Ge₄Os₃P₃ (Im3̄m), temperature: 300 / Boltzmann equation in PET-MAD, on a structure that the potential relaxed and DFT didn't / κ_C/(κ_P + κ_C) at 300 K (phonon BTE, ML potential) 4.59 % / fractional four-phonon scattering rate Γ_4/Γ_tot of heat-carrying phonons at 300 K from the Boltzmann transport equation (BTE) using an ML interatomic potential 4.0 % / cutoff MFP giving half of the total lattice thermal conductivity at 300 K by the BTE with a machine-learned force field 38.1 nm / κ_ph(300 K) along a from Boltzmann transport with a machine-learned force field 7.87 W/m·K / BTE-calculated LTC along the b axis at 300 K using a machine-learning force field (MLFF) 7.87 W/m·K / c-axis κ_lat at 300 K from Boltzmann transport with a machine-learned force field 7.87 W/m·K
O₈TiW₃ (P6₃mc), temperature: 300, grain: 50 / Boltzmann equation in PET-MAD, on a structure that the potential relaxed and DFT didn't / κ_C/(κ_P + κ_C) at 300 K (phonon BTE, ML potential) 2.10 % / fractional four-phonon scattering rate Γ_4/Γ_tot of heat-carrying phonons at 300 K from the Boltzmann transport equation (BTE) using an ML interatomic potential 2.8 % / cutoff MFP giving half of the total lattice thermal conductivity at 300 K by the BTE with a machine-learned force field 90.9 nm / κ_ph(300 K) along a from Boltzmann transport with a machine-learned force field 13.74 W/m·K / BTE-calculated LTC along the b axis at 300 K using a machine-learning force field (MLFF) 13.74 W/m·K / c-axis κ_lat at 300 K from Boltzmann transport with a machine-learned force field 8.82 W/m·K
Al₆BrFNa₄O₂₄Si₆Tl₄ (P23), temperature: 300 / Boltzmann equation in PET-MAD, on a structure that the potential relaxed and DFT didn't / κ_C/(κ_P + κ_C) at 300 K (phonon BTE, ML potential) 62.06 % / fractional four-phonon scattering rate Γ_4/Γ_tot of heat-carrying phonons at 300 K from the Boltzmann transport equation (BTE) using an ML interatomic potential 12.1 % / cutoff MFP giving half of the total lattice thermal conductivity at 300 K by the BTE with a machine-learned force field 1.3 nm / κ_ph(300 K) along a from Boltzmann transport with a machine-learned force field 1.01 W/m·K / BTE-calculated LTC along the b axis at 300 K using a machine-learning force field (MLFF) 1.01 W/m·K / c-axis κ_lat at 300 K from Boltzmann transport with a machine-learned force field 1.01 W/m·K
Lu3VO6 (Ia-3), temperature: 300 / Boltzmann equation in PET-OMat, on a structure that the potential relaxed and DFT didn't / κ_C/(κ_P + κ_C) at 300 K (phonon BTE, ML potential) 24.24 % / fractional four-phonon scattering rate Γ_4/Γ_tot of heat-carrying phonons at 300 K from the Boltzmann transport equation (BTE) using an ML interatomic potential 2.9 % / cutoff MFP giving half of the total lattice thermal conductivity at 300 K by the BTE with a machine-learned force field 17.5 nm / κ_ph(300 K) along a from Boltzmann transport with a machine-learned force field 3.11 W/m·K / BTE-calculated LTC along the b axis at 300 K using a machine-learning force field (MLFF) 3.11 W/m·K / c-axis κ_lat at 300 K from Boltzmann transport with a machine-learned force field 3.11 W/m·K
Mg₂Sb₂Zn (I4₁/acd), temperature: 300 / Boltzmann equation in PET-MAD, on a structure that the potential relaxed and DFT didn't / κ_C/(κ_P + κ_C) at 300 K (phonon BTE, ML potential) 27.18 % / fractional four-phonon scattering rate Γ_4/Γ_tot of heat-carrying phonons at 300 K from the Boltzmann transport equation (BTE) using an ML interatomic potential 6.3 % / cutoff MFP giving half of the total lattice thermal conductivity at 300 K by the BTE with a machine-learned force field 56.8 nm / κ_ph(300 K) along a from Boltzmann transport with a machine-learned force field 1.02 W/m·K / BTE-calculated LTC along the b axis at 300 K using a machine-learning force field (MLFF) 1.02 W/m·K / c-axis κ_lat at 300 K from Boltzmann transport with a machine-learned force field 0.79 W/m·K
KAl2SnBi3 (R3m), temperature: 300 / Boltzmann equation in PET-MAD, on a structure that the potential relaxed and DFT didn't / κ_C/(κ_P + κ_C) at 300 K (phonon BTE, ML potential) 1.88 % / fractional four-phonon scattering rate Γ_4/Γ_tot of heat-carrying phonons at 300 K from the Boltzmann transport equation (BTE) using an ML interatomic potential 14.5 % / cutoff MFP giving half of the total lattice thermal conductivity at 300 K by the BTE with a machine-learned force field 31.7 nm / κ_ph(300 K) along a from Boltzmann transport with a machine-learned force field 3.61 W/m·K / BTE-calculated LTC along the b axis at 300 K using a machine-learning force field (MLFF) 3.61 W/m·K / c-axis κ_lat at 300 K from Boltzmann transport with a machine-learned force field 1.14 W/m·K
ferric antimonate (I4₁md), temperature: 300 / Boltzmann equation in PET-OMat, on a structure that the potential relaxed and DFT didn't / κ_C/(κ_P + κ_C) at 300 K (phonon BTE, ML potential) 3.07 % / fractional four-phonon scattering rate Γ_4/Γ_tot of heat-carrying phonons at 300 K from the Boltzmann transport equation (BTE) using an ML interatomic potential 3.6 % / cutoff MFP giving half of the total lattice thermal conductivity at 300 K by the BTE with a machine-learned force field 61.6 nm / κ_ph(300 K) along a from Boltzmann transport with a machine-learned force field 17.56 W/m·K / BTE-calculated LTC along the b axis at 300 K using a machine-learning force field (MLFF) 17.56 W/m·K / c-axis κ_lat at 300 K from Boltzmann transport with a machine-learned force field 24.89 W/m·K
zincblende cadmium(II) sulfide, temperature: 300 / Boltzmann equation in PET-MAD, on a structure that the potential relaxed and DFT didn't / κ_C/(κ_P + κ_C) at 300 K (phonon BTE, ML potential) 1.32 % / fractional four-phonon scattering rate Γ_4/Γ_tot of heat-carrying phonons at 300 K from the Boltzmann transport equation (BTE) using an ML interatomic potential 42.2 % / cutoff MFP giving half of the total lattice thermal conductivity at 300 K by the BTE with a machine-learned force field 153.3 nm / κ_ph(300 K) along a from Boltzmann transport with a machine-learned force field 13.81 W/m·K / BTE-calculated LTC along the b axis at 300 K using a machine-learning force field (MLFF) 13.81 W/m·K / c-axis κ_lat at 300 K from Boltzmann transport with a machine-learned force field 13.81 W/m·K; vs expt.: CdS (greenockite, P63mc): thermal conductivity 14 W/(m K) (in the basal plane), thermal conductivity 16 W/(m K) (along c)
SrLaAlGeO6 (F-43m), temperature: 300 / Boltzmann equation in PET-MAD, on a structure that the potential relaxed and DFT didn't / κ_C/(κ_P + κ_C) at 300 K (phonon BTE, ML potential) 8.00 % / fractional four-phonon scattering rate Γ_4/Γ_tot of heat-carrying phonons at 300 K from the Boltzmann transport equation (BTE) using an ML interatomic potential 14.0 % / cutoff MFP giving half of the total lattice thermal conductivity at 300 K by the BTE with a machine-learned force field 5.7 nm / κ_ph(300 K) along a from Boltzmann transport with a machine-learned force field 7.44 W/m·K / BTE-calculated LTC along the b axis at 300 K using a machine-learning force field (MLFF) 7.44 W/m·K / c-axis κ_lat at 300 K from Boltzmann transport with a machine-learned force field 7.44 W/m·K
B₄BaHf₂O₁₂Pb (P1̄), temperature: 300 / Boltzmann equation in PET-MAD, on a structure that the potential relaxed and DFT didn't / κ_C/(κ_P + κ_C) at 300 K (phonon BTE, ML potential) 36.07 % / fractional four-phonon scattering rate Γ_4/Γ_tot of heat-carrying phonons at 300 K from the Boltzmann transport equation (BTE) using an ML interatomic potential 16.1 % / cutoff MFP giving half of the total lattice thermal conductivity at 300 K by the BTE with a machine-learned force field 2.2 nm / κ_ph(300 K) along a from Boltzmann transport with a machine-learned force field 1.61 W/m·K / BTE-calculated LTC along the b axis at 300 K using a machine-learning force field (MLFF) 1.46 W/m·K / c-axis κ_lat at 300 K from Boltzmann transport with a machine-learned force field 1.01 W/m·K
Sr2CaPbSc2Ga2O10 (P1), temperature: 300 / Boltzmann equation in PET-MAD, on a structure that the potential relaxed and DFT didn't / κ_C/(κ_P + κ_C) at 300 K (phonon BTE, ML potential) 46.45 % / fractional four-phonon scattering rate Γ_4/Γ_tot of heat-carrying phonons at 300 K from the Boltzmann transport equation (BTE) using an ML interatomic potential 11.1 % / cutoff MFP giving half of the total lattice thermal conductivity at 300 K by the BTE with a machine-learned force field 1.9 nm / κ_ph(300 K) along a from Boltzmann transport with a machine-learned force field 1.54 W/m·K / BTE-calculated LTC along the b axis at 300 K using a machine-learning force field (MLFF) 1.51 W/m·K / c-axis κ_lat at 300 K from Boltzmann transport with a machine-learned force field 1.49 W/m·K
B₂Cs₂O₆ScTl (P2₁/c), temperature: 300 / Boltzmann equation in PET-MAD, on a structure that the potential relaxed and DFT didn't / κ_C/(κ_P + κ_C) at 300 K (phonon BTE, ML potential) 44.51 % / fractional four-phonon scattering rate Γ_4/Γ_tot of heat-carrying phonons at 300 K from the Boltzmann transport equation (BTE) using an ML interatomic potential 15.8 % / cutoff MFP giving half of the total lattice thermal conductivity at 300 K by the BTE with a machine-learned force field 6.3 nm / κ_ph(300 K) along a from Boltzmann transport with a machine-learned force field 0.57 W/m·K / BTE-calculated LTC along the b axis at 300 K using a machine-learning force field (MLFF) 0.58 W/m·K / c-axis κ_lat at 300 K from Boltzmann transport with a machine-learned force field 0.52 W/m·K
zincblende boron nitride, temperature: 300 / Boltzmann equation in PET-MAD, on a structure that the potential relaxed and DFT didn't / κ_C/(κ_P + κ_C) at 300 K (phonon BTE, ML potential) 0.28 % / fractional four-phonon scattering rate Γ_4/Γ_tot of heat-carrying phonons at 300 K from the Boltzmann transport equation (BTE) using an ML interatomic potential 0.80 % / cutoff MFP giving half of the total lattice thermal conductivity at 300 K by the BTE with a machine-learned force field 275.2 nm / κ_ph(300 K) along a from Boltzmann transport with a machine-learned force field 845.27 W/m·K / BTE-calculated LTC along the b axis at 300 K using a machine-learning force field (MLFF) 845.27 W/m·K / c-axis κ_lat at 300 K from Boltzmann transport with a machine-learned force field 845.27 W/m·K; vs expt.: thermal conductivity 6 W/(cm K) (cubic, 300 K)
O₁₂Pt₃Sb₂Tl₂ (C2/m), temperature: 300 / Boltzmann equation in PET-MAD, on a structure that the potential relaxed and DFT didn't / κ_C/(κ_P + κ_C) at 300 K (phonon BTE, ML potential) 3.00 % / fractional four-phonon scattering rate Γ_4/Γ_tot of heat-carrying phonons at 300 K from the Boltzmann transport equation (BTE) using an ML interatomic potential 12.0 % / cutoff MFP giving half of the total lattice thermal conductivity at 300 K by the BTE with a machine-learned force field 188.7 nm / κ_ph(300 K) along a from Boltzmann transport with a machine-learned force field 70.02 W/m·K / BTE-calculated LTC along the b axis at 300 K using a machine-learning force field (MLFF) 59.78 W/m·K / c-axis κ_lat at 300 K from Boltzmann transport with a machine-learned force field 1.80 W/m·K
GaInO₃ (P6₃/mmc), temperature: 300, grain: 20 / Boltzmann equation in PET-MAD, on a structure that the potential relaxed and DFT didn't / κ_C/(κ_P + κ_C) at 300 K (phonon BTE, ML potential) 1.33 % / fractional four-phonon scattering rate Γ_4/Γ_tot of heat-carrying phonons at 300 K from the Boltzmann transport equation (BTE) using an ML interatomic potential 4.4 % / cutoff MFP giving half of the total lattice thermal conductivity at 300 K by the BTE with a machine-learned force field 88.8 nm / κ_ph(300 K) along a from Boltzmann transport with a machine-learned force field 24.51 W/m·K / BTE-calculated LTC along the b axis at 300 K using a machine-learning force field (MLFF) 24.51 W/m·K / c-axis κ_lat at 300 K from Boltzmann transport with a machine-learned force field 18.48 W/m·K
yttrium aluminium monoclinic (P2₁/c), temperature: 300 / Boltzmann equation in PET-MAD, on a structure that the potential relaxed and DFT didn't / κ_C/(κ_P + κ_C) at 300 K (phonon BTE, ML potential) 22.15 % / fractional four-phonon scattering rate Γ_4/Γ_tot of heat-carrying phonons at 300 K from the Boltzmann transport equation (BTE) using an ML interatomic potential 5.5 % / cutoff MFP giving half of the total lattice thermal conductivity at 300 K by the BTE with a machine-learned force field 43.9 nm / κ_ph(300 K) along a from Boltzmann transport with a machine-learned force field 3.80 W/m·K / BTE-calculated LTC along the b axis at 300 K using a machine-learning force field (MLFF) 2.55 W/m·K / c-axis κ_lat at 300 K from Boltzmann transport with a machine-learned force field 3.01 W/m·K
AuCu₅O₃ (P3̄m1), temperature: 300 / Boltzmann equation in PET-MAD, on a structure that the potential relaxed and DFT didn't / κ_C/(κ_P + κ_C) at 300 K (phonon BTE, ML potential) 10.73 % / fractional four-phonon scattering rate Γ_4/Γ_tot of heat-carrying phonons at 300 K from the Boltzmann transport equation (BTE) using an ML interatomic potential 16.9 % / cutoff MFP giving half of the total lattice thermal conductivity at 300 K by the BTE with a machine-learned force field 5.4 nm / κ_ph(300 K) along a from Boltzmann transport with a machine-learned force field 2.77 W/m·K / BTE-calculated LTC along the b axis at 300 K using a machine-learning force field (MLFF) 2.77 W/m·K / c-axis κ_lat at 300 K from Boltzmann transport with a machine-learned force field 2.63 W/m·K
BaCu2O2 (I41/amd), temperature: 300 / Boltzmann equation in PET-MAD, on a structure that the potential relaxed and DFT didn't / κ_C/(κ_P + κ_C) at 300 K (phonon BTE, ML potential) 13.12 % / fractional four-phonon scattering rate Γ_4/Γ_tot of heat-carrying phonons at 300 K from the Boltzmann transport equation (BTE) using an ML interatomic potential 16.4 % / cutoff MFP giving half of the total lattice thermal conductivity at 300 K by the BTE with a machine-learned force field 8.4 nm / κ_ph(300 K) along a from Boltzmann transport with a machine-learned force field 2.74 W/m·K / BTE-calculated LTC along the b axis at 300 K using a machine-learning force field (MLFF) 2.74 W/m·K / c-axis κ_lat at 300 K from Boltzmann transport with a machine-learned force field 1.79 W/m·K
AgAs₄InSi₂ (I4̄), temperature: 300, grain: 50 / Boltzmann equation in PET-MAD, on a structure that the potential relaxed and DFT didn't / κ_C/(κ_P + κ_C) at 300 K (phonon BTE, ML potential) 1.93 % / fractional four-phonon scattering rate Γ_4/Γ_tot of heat-carrying phonons at 300 K from the Boltzmann transport equation (BTE) using an ML interatomic potential 16.9 % / cutoff MFP giving half of the total lattice thermal conductivity at 300 K by the BTE with a machine-learned force field 87.3 nm / κ_ph(300 K) along a from Boltzmann transport with a machine-learned force field 4.81 W/m·K / BTE-calculated LTC along the b axis at 300 K using a machine-learning force field (MLFF) 4.81 W/m·K / c-axis κ_lat at 300 K from Boltzmann transport with a machine-learned force field 3.88 W/m·K
ordered Cs₀.₅Na₀.₅MoO₂ (R3̄m), temperature: 300 / Boltzmann equation in PET-OMat, on a structure that the potential relaxed and DFT didn't / κ_C/(κ_P + κ_C) at 300 K (phonon BTE, ML potential) 3.70 % / fractional four-phonon scattering rate Γ_4/Γ_tot of heat-carrying phonons at 300 K from the Boltzmann transport equation (BTE) using an ML interatomic potential 10.1 % / cutoff MFP giving half of the total lattice thermal conductivity at 300 K by the BTE with a machine-learned force field 9.2 nm / κ_ph(300 K) along a from Boltzmann transport with a machine-learned force field 8.23 W/m·K / BTE-calculated LTC along the b axis at 300 K using a machine-learning force field (MLFF) 8.23 W/m·K / c-axis κ_lat at 300 K from Boltzmann transport with a machine-learned force field 0.63 W/m·K
lutetium disilicate (C2/m), temperature: 300 / Boltzmann equation in PET-MAD, on a structure that the potential relaxed and DFT didn't / κ_C/(κ_P + κ_C) at 300 K (phonon BTE, ML potential) 2.81 % / fractional four-phonon scattering rate Γ_4/Γ_tot of heat-carrying phonons at 300 K from the Boltzmann transport equation (BTE) using an ML interatomic potential 11.9 % / cutoff MFP giving half of the total lattice thermal conductivity at 300 K by the BTE with a machine-learned force field 56.0 nm / κ_ph(300 K) along a from Boltzmann transport with a machine-learned force field 8.93 W/m·K / BTE-calculated LTC along the b axis at 300 K using a machine-learning force field (MLFF) 5.91 W/m·K / c-axis κ_lat at 300 K from Boltzmann transport with a machine-learned force field 7.90 W/m·K; vs expt.: thermal conductivity 8.7 W/(m K) (polycrystal, 295 K, steady-state thermoreflectance)
Ag₃LiNi₃O₈ (R3̄m), temperature: 300 / Boltzmann equation in PET-MAD, on a structure that the potential relaxed and DFT didn't / κ_C/(κ_P + κ_C) at 300 K (phonon BTE, ML potential) 2.21 % / fractional four-phonon scattering rate Γ_4/Γ_tot of heat-carrying phonons at 300 K from the Boltzmann transport equation (BTE) using an ML interatomic potential 10.8 % / cutoff MFP giving half of the total lattice thermal conductivity at 300 K by the BTE with a machine-learned force field 43.4 nm / κ_ph(300 K) along a from Boltzmann transport with a machine-learned force field 16.75 W/m·K / BTE-calculated LTC along the b axis at 300 K using a machine-learning force field (MLFF) 16.75 W/m·K / c-axis κ_lat at 300 K from Boltzmann transport with a machine-learned force field 23.82 W/m·K
CdMg₂O₁₂SrTlV₃ (C2/c), temperature: 300 / Boltzmann equation in PET-MAD, on a structure that the potential relaxed and DFT didn't / κ_C/(κ_P + κ_C) at 300 K (phonon BTE, ML potential) 44.91 % / fractional four-phonon scattering rate Γ_4/Γ_tot of heat-carrying phonons at 300 K from the Boltzmann transport equation (BTE) using an ML interatomic potential 13.0 % / cutoff MFP giving half of the total lattice thermal conductivity at 300 K by the BTE with a machine-learned force field 3.4 nm / κ_ph(300 K) along a from Boltzmann transport with a machine-learned force field 1.17 W/m·K / BTE-calculated LTC along the b axis at 300 K using a machine-learning force field (MLFF) 1.02 W/m·K / c-axis κ_lat at 300 K from Boltzmann transport with a machine-learned force field 1.49 W/m·K
MgZn3O4 (P-4m2), temperature: 300, grain: 20 / Boltzmann equation in PET-MAD, on a structure that the potential relaxed and DFT didn't / κ_C/(κ_P + κ_C) at 300 K (phonon BTE, ML potential) 0.57 % / fractional four-phonon scattering rate Γ_4/Γ_tot of heat-carrying phonons at 300 K from the Boltzmann transport equation (BTE) using an ML interatomic potential 8.8 % / cutoff MFP giving half of the total lattice thermal conductivity at 300 K by the BTE with a machine-learned force field 109.1 nm / κ_ph(300 K) along a from Boltzmann transport with a machine-learned force field 37.45 W/m·K / BTE-calculated LTC along the b axis at 300 K using a machine-learning force field (MLFF) 37.45 W/m·K / c-axis κ_lat at 300 K from Boltzmann transport with a machine-learned force field 30.73 W/m·K